[PBE+U] Sr₂LuFeO₅ [Ima2, #46]: maximum atom-resolved spin moment = 4.160 μB
[DFT (PBEsol)] CdMnSe₂ [C2/m, #12], -0.5% equibiaxial strain in (010): maximum first-shell Se–neighbour separation r_max = 2.824 Å, perpendicular strain ε⊥ along the (010) normal = 0.575 %
[PET-OMat-S (machine-learned potential)] Mg₃CdZn₂Se₆ [P3m1, #156]: volume per atom = 26.3 A^3/atom
[DFT (PBE)] Ba₂NiVO₆ [P4/mmm, #123]: volume per atom = 12.8 A^3/atom
[DFT (PBEsol)] alpha-Zr [P6₃/mmc, #194] (remark: without LO-TO splitting): ω_max(Γ) = 162 cm-1
[DFT (PBE)] ordered In₀.₅Ga₀.₅N [P4̄m2, #115] (remark: without LO-TO splitting): ω_max(Γ) = 590 cm-1
[DFT (PBE)] cubic MgZrF₆, under 5 GPa: volume per atom = 15.4 A^3/atom
[DFT (LDA)] WRu₃O₈ [Pmmm, #47], -0.5% equibiaxial strain in (001): density of states N(E) averaged over approximately EF ± 0.4 eV = 0.696 states/eV per atom, ΔE vs. the undeformed cell = 1.142 meV atom⁻¹, ⟨σ∥⟩ (tension positive) = -3.558 GPa
[optB88-vdW] VNb₂TaC₄ [R3m, #160] (remark: doubtful: it includes the strain energy of another functional's geometry): formation energy = -0.63 eV atom⁻¹
[DFT (PBE)] Li2MgMn3O8 [R-3m]: lattice parameter along the a axis = 5.775 Å, c-axis length = 14.66 Å, mass density = 3.894 g/cm^3, average nearest-neighbor distance = 1.930 Å, d_min(Mg–first shell) = 2.064 Å, maximum first-shell Mg–neighbour separation r_max = 2.064 Å
[DFT (PBEsol)] SbNbC₂, two-dimensional structure, cell parameters taken from SbVC₂: average nearest-neighbor distance = 2.058 Å, vertical height h between the lowest and highest atoms = 3.781 Å, avg. NN distance at the Nb site (4 neighbors) = 2.012 Å
[DFT (PBEsol)] BeZn3Se4 [P3m1]: formation energy = -0.66 eV atom⁻¹
[DFT (PBEsol)] ordered NaCrP₀.₂₅As₀.₇₅ [Pmm2, #25]: formation energy = -0.22 eV atom⁻¹
[WC] BaSr₂PAs [P4mm, #99]: average electron effective mass = 0.27 m_0
[DFT (r2SCAN)] Hg4Te3Se [P-43m]: volume per atom = 34.1 A^3/atom
[WC] CsPbClBr₂ [P4/mmm, #123]: average electron effective mass = 0.17 m_0
[DFT (r2SCAN)] LaSiGeNbO8 [I-4m2] (remark: doubtful): average electron effective mass = 3.02 m_0
[HSE06@PBE] GeSiN₂O [Cc, #9], -1.5% equibiaxial strain in (010): theoretical direct band gap = 5.681 eV
[SevenNet-0 (machine-learned potential)] CoPdNi [P3m1, #156], -2% equibiaxial strain in (112̄0): volume per atom = 12.4 A^3/atom
[SevenNet-l3i5 (machine-learned potential)] CoCu₅Sn₆ [R3̄, #148]: bulk modulus = 79 GPa
[GFN1-xTB (tight binding)] CuAu-ordered In₀.₅Ga₀.₅P [P4̄m2, #115], uniaxial [110] strain of +0.75%: frequency of the lowest Γ-point optical mode (negative values denote imaginary frequencies) = 69.47 cm-1
[vdW-DF-cx] hcp Mg [P6₃/mmc, #194]: volume per atom = 22.9 A^3/atom [observed: volume = 23.24 Å³/atom (diffraction)]
[PET-OMat-S (machine-learned potential)] CrTiCN [Cm, #8], under +3.6% shear between [001] and [010]: ΔE vs. the undeformed cell = 3.576 meV atom⁻¹, shear stress = 3.611 GPa
[PBE+D3(BJ)] Ba₃Ge₂ [P4₃2₁2, #96], cell parameters taken from Ba₃Sn₂: theoretical energy band gap = 0.22 eV